Experiment gives O2Sn (P42/mnm) a band gap of 3.6 eV (n-type). We ran DD-r2SCANH with spin-orbit coupling on tetragonal rutile O2Sn and found that its calculated band gap is 4.06 eV.
When GaO9V3 (#12) is calculated with r2SCAN+U (remark: without LO-TO splitting), the maximum zone-center phonon frequency (no LO-TO splitting) is 1070 1/cm.
When MAX-phase InNZr2 is calculated with r2SCAN, the electrical resistivity due to phonon scattering at 300 K in the direction of highest conductivity (r²SCAN plus any spin-orbit coupling correction) is 30.47 uOhm cm.
When CGa3N3Si (#31) is calculated with r2SCAN, the net magnetization is 0.00 μB/atom.
When ordered CaTe0.25Se0.75 (#160) (temperature: 300) is calculated with r2SCAN, the phonon thermal conductivity along the c axis at 300 K from r2SCAN Boltzmann transport calculations is 1.74 W/mK.
We ran r2SCAN on the (111) facet of Cr3Si-type AlNb3 and found that its work function Φ is 3.85 eV.
When In3Te4 (#12) is calculated with r2SCAN, the ρ is 6.41 g cm⁻³, the energy relative to competing phases is 63 meV per atom, the crystal binding energy relative to isolated atoms is 2.72 eV atom⁻¹ and the density of states at the Fermi energy is 0.20 per eV per atom.
We ran r2SCAN on Co4Fe3Si (#166) and found that its V/N is 11.2 Å3/atom.
We ran PBE0 on SrZnB2O5 (C2) (remark: without LO-TO splitting) and found that its maximum zone-center phonon frequency (no LO-TO splitting) is 1382 1/cm.
We ran r2SCAN on chalcopyrite As2BeGe and found that its ρ is 4.86 g cm⁻³, its energy relative to competing phases is -66 meV per atom and its crystal binding energy relative to isolated atoms is 3.60 eV atom⁻¹.
We ran r2SCAN with independent particles and HSE06's gap, where absorption reaches 1 per μm on As6Ca5Ga2 (#55) (gap: HSE06, wavelength: 1100, thickness: 500) (remark: 0.62 eV above the gap) and found that its E(α = 1 μm⁻¹) is 1.33 eV.
When Mg2Pd3Au (Pmmm) (no spin) is calculated with r2SCAN, the V/N is 16.0 Å3/atom.
We ran r2SCAN on Cr8O21 (#2) and found that its calculated band gap is 1.18 eV.
When cubic K2O3Sn2 (temperature: 900, bands: hse06, carriers: electrons, doping: 19) is calculated with perturbation theory (r2SCAN), the high-frequency dielectric constant ε∞ used in the AMSET calculation is 4.7.
When Al3FeMn2 (#123) is calculated with r2SCAN, the largest atomic magnetic moment is 2.83 μB, the net magnetization is 0.44 T, the abs((N_↑ − N_↓)/(N_↑ + N_↓)) at EF is 8 % and the E(lowest non-FM order) − E(FM) is -40 meV per magnetic atom.
When Ag2O6TeZr (#148) is calculated with r2SCAN, the calculated band gap is 2.30 eV.
We ran the Bethe-Salpeter equation for an X-ray absorption spectrum (on r2SCAN's bands) on As3Be2Ge2P (#5) and found that its BSE-calculated cross-section σ at the first peak of the beryllium K-edge NEXAFS spectrum is 3.00 Mb.
When In7Pt3 (#229) is calculated with r2SCAN, the incompressibility is 103 GPa.
When okayamalite (B2Ca2O7Si) is calculated with r2SCANh, the calculated band gap is 7.55 eV.
We ran r2SCAN+U on CaCu2O8V2 (#2) and found that its incompressibility is 75 GPa.
When Er3Pr2Se6 (#12) is calculated with r2SCAN, the bulk resistivity at room temperature is 33.8 uOhm cm.
Measurements on Ag3AuTe2 (I4132) find a band gap of 0.58 eV (cubic petzite, powder, 300 K, UV-Vis-NIR diffuse reflectance). We ran HSE06 on petzite (Ag3AuTe2) and found that its calculated minimum direct energy gap is 0.64 eV.
When Gd2O6TiZn (#14) is calculated with r2SCAN, the V/N is 11.7 Å3/atom.
When InPSeZn (#160) (temperature: 300, mass of: Se, mass: 32.1) is calculated with Boltzmann equation in r2SCAN, with Se's mass set to 32.1, the coherence fraction κC/(κP + κC) at 300 K from r2SCAN BTE calculations with one element's mass modified is 0.56 %, the Γ_4ph/Γ_total of heat-carrying phonons at 300 K (r2SCAN, BTE, mass of one element changed) is 20.1 %, the phonon mean free path at 50% cumulative lattice thermal conductivity at 300 K (BTE, r2SCAN, one element's mass changed) is 379.6 nm, the a-axis lattice thermal conductivity κ_lat at 300 K with mass substitution on one element (r2SCAN, phonon BTE) is 23.60 W/mK, the b-axis lattice thermal conductivity at 300 K (BTE, r2SCAN) with the atomic mass of one element changed is 23.60 W/mK and the c-axis lattice thermal conductivity at 300 K from the Boltzmann transport equation in r2SCAN with the atomic mass of one element altered is 24.14 W/mK.
When MgPRh (#198) is calculated with r2SCAN, the V/N is 17.1 Å3/atom.
We ran HSE06, on the structure from r2SCANh on O3SnTl2 (#62) and found that its ε∞ (HSE06) is 6.18.
When Hf3NSi (#63) is calculated with r2SCAN, intrinsic part, bands filled at 300 K, the unconventional spin Hall conductivity (r²SCAN, spin polarisation along the spin flow) is 138 ħ/e S/cm and the spin Hall conductivity (r2SCAN) is -591 ħ/e S/cm.
When AsO3Sc (#160) is calculated with HSE06, the calculated minimum direct energy gap is 5.83 eV, the ρ is 3.83 g cm⁻³ and the energy relative to competing phases is 28 meV per atom.
We ran G0W0 from r2SCAN on chalcopyrite-type P2SiZn and found that its G₀W₀ conduction-band complexity factor is 1.4, its G0W0 electron effective mass along the lightest direction is 0.29 mₑ, its maximum eigenvalue of the G0W0 electron effective mass tensor is 0.76 mₑ, its assured Fermi surface complexity factor for electrons from G0W0 is 1.2 and its assured electron density-of-states effective mass (G0W0) is 0.42 mₑ.
We ran r2SCAN+rVV10 on the (100) facet of chalcopyrite AgInTe2 (remark: perhaps lowered by a distortion) and found that its surface energy γ is 0.46 J/m².
We ran HSE06 on LiPSn (#186) and found that its calculated minimum direct energy gap is 1.53 eV and its calculated Eg (with SOC) is 0.90 eV.
We ran r2SCAN on Mg2RhSc2 (#139) and found that its net magnetization is 0.00 μB/atom.